First-principles data

r2SCAN meta-GGA run on YInN2 (P4/mmm, no. 123) finished: VRH shear modulus G = 111.5 GPa, isotropic Young's modulus in the Voigt–Reuss–Hill (VRH) scheme = 274.1 GPa, elastic stiffness coefficient c11 = 328.4 GPa, elastic stiffness coefficient c12 = 73.67 GPa, elastic stiffness coefficient c13 = 103.6 GPa, elastic stiffness coefficient c33 = 302.0 GPa
PET-OMAD-S+D3(BJ) (machine-learned potential) run on monoclinic InSe, +1.5% biaxial strain in the (010) plane (remark: without LO-TO splitting) finished: highest-frequency Γ mode without LO–TO splitting = 211 1/cm; vs experiment: unstrained InSe (gamma (layered), R3m): highest zone-centre phonon = 227 cm⁻¹ (Raman)
PET-OMAD-S (machine-learned potential) run on GeScSbS4 (I-4m2) finished: volume per atom = 21.3 Å³/atom
SevenNet-0 (machine-learned potential) run on LiBPbO4 (I-4) finished: elastic stiffness coefficient c44 = 31.04 GPa, Poisson's ratio (Hill) = 0.293, vL (polycrystal) = 4.037 km/s, transverse wave speed cT in a polycrystalline solid = 2.184 km/s, θD from elastic constants = 314.8 K
rSCAN run on Nb2WVS8 (P3m1, no. 156) finished: net magnetization = 0.08 μB/atom
GGA-PBE run on Zr3Si3N8 (R3, no. 146), +0.5% uniaxial strain along [0001] finished: hole effective mass mh* harmonically averaged over directions = 1.972 m₀, strain energy per atom = 0.273 meV per atom, axial stress under uniaxial loading (tensile positive) = 1.506 GPa
GGA-PBEsol run on stannite Cu2HgGeS4 (I-42m), +2.25% biaxial strain in the (001) plane finished: lowest zone-center optical phonon frequency (negative if imaginary) = 43.46 1/cm
LAK run on Pb3S2Se (P-3m1, no. 164) (remark: doubtful: it includes the strain energy of another functional's geometry) finished: ΔHf = -0.72 eV per atom
GGA-PBEsol run on CuAu-ordered Ga0.5Al0.5N finished: lowest zone-center optical phonon frequency (negative if imaginary) = 252.3 1/cm, mean clamped-ion dielectric constant = 5.208; vs experiment: Ga0.5Al0.5N (alloy, P63mc): electronic permittivity = 4.4 (film, in the basal plane, infrared ellipsometry)
revPBE run on Co (Fm-3m, no. 225) finished: θD from elastic constants = 488.2 K; vs experiment: Debye temperature = 410 K (cubic)
MACE-MPA-0 (machine-learned potential) run on SbB2As3 (P-3m1, no. 164) (remark: doubtful: it includes the strain energy of another functional's geometry) finished: ΔHf = 0.26 eV per atom
PET-OMat-S+D3(BJ) (machine-learned potential) run on ordered W0.75Mo0.25S2 (Imm2, no. 44), +1.5% shear strain between [001] and [010] finished: strain energy per atom = 0.173 meV per atom, shearing stress = 0.199 GPa
WC run on SnReTe4 (P2/m) finished: N(E) within ~0.2 eV of EF = 0.541 states/eV per atom
HSE06 hybrid DFT run on MgTiO3 (C2/m), +1.5% biaxial strain in the (001) plane finished: calculated energy band gap = 4.51 eV; vs experiment: unstrained MgTiO3 (geikielite, R-3): band gap = 3.7 eV
GGA-PBEsol run on PdAu2In3 (P3m1, no. 156) finished: N(E) within ~0.2 eV of EF = 0.315 states/eV per atom
PET-OMat-S (machine-learned potential) run on InAl2P2As (I-4m2, no. 119), on the lattice of InGa2P2As finished: bulk elastic modulus = 67 GPa
GGA-PBE run on MoMn3O8 (P2/m, no. 10) finished: N(E) within ~0.4 eV of EF = 0.360 states/eV per atom, DOS spin polarization near EF = -3.98 %, maximum atom-resolved spin moment = 2.335 μ_B
r2SCAN meta-GGA run on TaSi2CGe2 (P3m1, no. 156), at 12 GPa (remark: doubtful: the cells may differ in a second way, such as a distortion that only some of them made, so their differences needn't come from the stated change) finished: N(E) within ~0.2 eV of EF = 0.275 states/eV per atom
vdW-DF-C09 run on Si2GeO6 (C2, no. 5), +2.4% biaxial strain in the (001) plane, other dimensions held finished: hole effective mass mh* harmonically averaged over directions = 3.140 m₀
PET-MAD-S 1.6 (machine-learned potential) run on Ga2Al3P4As (R3m) finished: bulk elastic modulus = 77 GPa
PBE0@PBE run on LaYAlGaO6 (R3), +3% biaxial strain in the (0001) plane finished: calculated energy band gap = 6.11 eV
optB88-vdW run on LiMgSb (P4/nmm, no. 129) finished: ΔHf = -0.55 eV per atom
DFT-LDA run on CoNiCuAl (I-4m2, no. 119) (remark: doubtful: it includes the strain energy of another functional's geometry) finished: ΔHf = -0.24 eV per atom
HSE06@PBE run on rock-salt TlBr, +2.4% uniaxial strain along [001] finished: calculated lowest direct bandgap = 2.574 eV; vs experiment: unstrained TlBr (CsCl structure, Pm-3m): smallest direct gap = 3.02 eV (4.2 K, X6+ to X6-)
GGA-PBEsol run on NaLaZn2Cd2P4 (Pm, no. 6), +2% uniaxial strain along [010] finished: volume per atom = 21.0 Å³/atom
WC run on Cr4GaAlC2 (P-6m2), -0.5% biaxial strain in the (0001) plane finished: N(E) within ~0.2 eV of EF = 0.834 states/eV per atom
TPSS run on cubic BaSnO3, started as P4mm (remark: doubtful: it includes the strain energy of another functional's geometry) finished: ΔHf = -2.27 eV per atom
HSE06 hybrid DFT run on ordered In0.5Ga0.5Te, atomically thin sheet finished: calculated lowest direct bandgap = 2.168 eV
GGA-PBE run on Ba2HgB2O6 (R-3m, no. 166) (remark: doubtful) finished: hole effective mass mh* harmonically averaged over directions = 1.451 m₀
MACE-MPA-0 (machine-learned potential) run on SrHfNi4Si4 (C2/m, no. 12), -1.5% biaxial strain in the (010) plane finished: volume per atom = 14.7 Å³/atom
PET-MAD-S 1.6+D3(BJ) (machine-learned potential) run on TiO2 (C222_1, no. 20) finished: volume per atom = 24.0 Å³/atom; vs experiment: TiO2 (P42/mnm): volume = 10.41 Å³/atom (diffraction)
PET-OMAD-S (machine-learned potential) run on HgZnGaSb2 (P2/m, no. 10) (remark: without LO-TO splitting) finished: highest-frequency Γ mode without LO–TO splitting = 191 1/cm